Simulation summary

Crystal, Symmetry, Method, Volume [Å³/atom], experiment
Au₄RbZn₄, "I4/m, tetragonal", r2SCAN meta-GGA, 21, -
Ag₅Pd₃, "Cmmm, orthorhombic", rev-vdW-DF2, 16, -
IrLa₅S₄, "I4/m, tetragonal", r2SCAN meta-GGA, 26, -
NTaTi, "P4/nmm, tetragonal", r2SCAN meta-GGA, 13, -
CeHf3O8, P1, r2SCAN meta-GGA, 12, -
Ge₇Os₃, "Im3̄m, cubic", r2SCAN meta-GGA, 17, -
O₃Rb₂Ti, "Cmce, orthorhombic", HSE06 hybrid DFT, 20, -
LiPmTe₂, "R3̄m, rhombohedral", HSE06 hybrid DFT, 30, -
SrB2O4, Pbcn, r2SCAN meta-GGA, 12, "volume = 12.26 Å³/atom (293 K, diffraction)"
defect chalcopyrite Ga₂Se₄Zn, -, r2SCAN meta-GGA, 24, -
D03 Fe₃Ga, -, OFR2, 12, Fe3Ga (Pm-3m): volume = 12.67 Å³/atom (diffraction)
Ba₂OTe, "P4/nmm, tetragonal", HSEsol, 31, "volume = 31.49 Å³/atom (200 K, diffraction)"